Calculated properties

formula; symmetry; system; expt.; method; remark; ionization potential [eV]
fluorite-type SrF2(110) surface; -; 10.4 Å film; SrF2 (Fm-3m): ionisation energy 10.96 eV (printed as work function, counted from valence band top); r2SCAN; -; 6.79
GaAlAsSb; P3m1; (11-20) surface, 8.4 Å film; -; r2SCAN; -; 5.25
SnO2(0001) surface; P3_221, no. 154; 10.4 Å film; SnO2 (P42/mnm): ionisation energy 7.9 eV; PBEsol+D3; -; 7.34
orthorhombic perovskite MgGeO3(100) surface; -; 10.3 Å film; -; LDA; -; 6.69
alpha-cristobalite SiO2(001) surface; -; 5.3 Å film; SiO2 (amorphous): ionisation energy 9.4 eV; r2SCAN; -; 8.23
BaCaF4(11-20) surface; R-3m, no. 166; 8.3 Å film; -; PBE0@PBE; -; 8.66
AuBr; P4_2/ncm, no. 138; two-dimensional crystal, 5 layers; -; PBE+D3(BJ); -; 5.29
WMoO4; Cm, no. 8; two-dimensional crystal, 2 layers; -; LDA; -; 6.72
ZnI2O6; P3, no. 143; two-dimensional crystal, 2 layers; -; PBE+D3(BJ); doubtful; 5.11
CuGaSSe; Cc; (010) surface, 15.4 Å film; -; LDA; -; 5.25
CdHgSe2; P3m1; (11-20) surface, 6.6 Å film; -; PBE+D3(BJ); -; 5.71
BN; -; two-dimensional crystal; -; PBEsol; -; 5.99
CdZnSe2(010) surface; Cm, no. 8; 8.3 Å film; -; PBEsol; -; 5.80
WPSb(010) surface; Cmc2_1, no. 36; 6.0 Å film; -; PBEsol; -; 4.80
Sb4SeSTe4; Pm, no. 6; two-dimensional crystal, 2 layers; -; LDA; doubtful; 4.97
4H-SiC; P63mc; (10-10) surface, 8.0 Å film, hydrogen-capped; -; PBE0@PBE; -; 5.99
Pb2SeTe(11-20) surface; R-3m, no. 166; 4.4 Å film; -; HSE06; -; 5.08
zincblende SiGe(110) surface; -; 7.9 Å film, hydrogen-capped; -; HSE06@PBE; -; 4.90
C(111) surface; Fd-3m, no. 227; 6.2 Å film, hydrogen-capped; -; r2SCAN; -; 3.90
Bi2OS2; P4/nmm, no. 129; two-dimensional crystal, 1 layer; -; r2SCAN+D3(BJ); -; 5.08
In2GaP3; I-4m2; (100) surface, 4.0 Å film; -; PBE; -; 5.25
In2Al3As5(11-20) surface; R3m, no. 160; 4.1 Å film; -; PBEsol; -; 5.45
Pb3Sn2SSe4(11-20) surface; R3m, no. 160; 6.4 Å film; -; HSE06; -; 4.68
GeS; R3m, no. 160; two-dimensional crystal, 3 layers; GeS (orthorhombic layered, Pnma): ionisation energy 5.74 eV (XPS); PBE0@PBE; doubtful; 7.01
CdI2-type PtSe2; -; two-dimensional crystal, 1 layer; -; PBE; -; 5.56
InAlSb2; P3m1; (11-20) surface, 8.9 Å film; -; PBE0@PBE; -; 5.52
BeZn2S2Se(010) surface; Imm2, no. 44; 16.7 Å film; -; PBE; -; 5.83
Al2NP(11-20) surface; P3m1, no. 156; 3.5 Å film; -; HSE06; -; 6.35
TiVO4(010) surface; Pc, no. 7; 4.6 Å film; -; PBE; -; 5.00
cubic BP(110) surface; -; 7.9 Å film; -; SCAN; -; 5.90
β-GaS; -; two-dimensional crystal, 1 layer; GaS (P63/mmc): ionisation energy 6.5 eV (ultraviolet photoemission in ultrahigh vacuum); r2SCAN; -; 6.56
HfSnO4(110) surface; I4_1md, no. 109; 9.6 Å film; -; HSE06@PBE; -; 9.07